First-principles data

When ScPd5Zn4 [P4/mmm, no. 123] is calculated with PBEsol, the cell volume per atom is 14.4 Å^3/atom.
We ran HSE06 on La4Bi2AsTe [P2/m, no. 10] and found that its cell volume per atom is 33.9 Å^3/atom.
We ran r2SCAN on CaCo2Sn2 [I4/mmm] and found that its cell volume per atom is 19.8 Å^3/atom.
We ran rVV10 on TaNb3S8 [R-3m] and found that its cell volume per atom is 20.4 Å^3/atom.
When Ag2ZnZrSe4 [Fmm2, no. 42] is calculated with SG4, the cell volume per atom is 25.5 Å^3/atom.
When ZrTiCo2Ni2Zn2 [P-4m2, no. 115] is calculated with SevenNet-0 (machine-learned potential), the cell volume per atom is 13.3 Å^3/atom.
We ran PBEsol on Sn2Ge3SiC2 [Pm] and found that its cell volume per atom is 19.4 Å^3/atom.
We ran PET-OMat-S (machine-learned potential) on LaNiGe3 [I4mm, no. 107] and found that its cell volume per atom is 19.1 Å^3/atom.
When Rh4NiIn5 [P4/mmm, no. 123] is calculated with MACE-MPA-0 (machine-learned potential), the cell volume per atom is 16.7 Å^3/atom.
When HgP2 [Pna21, no. 33] is calculated with r2SCAN, the cell volume per atom is 23.1 Å^3/atom.
We ran r2SCAN on PtAu4Ag [Cmc21, no. 36] and found that its cell volume per atom is 17.1 Å^3/atom.
Experimentally, VO2 (P42/mnm) has a volume of 9.77 Å³/atom (diffraction). We ran SevenNet-l3i5 (machine-learned potential) on rutile vanadium dioxide (remark: doubtful: it relaxed to a cell whose proportions differ from the given one's by over 8%) and found that its cell volume per atom is 10.3 Å^3/atom.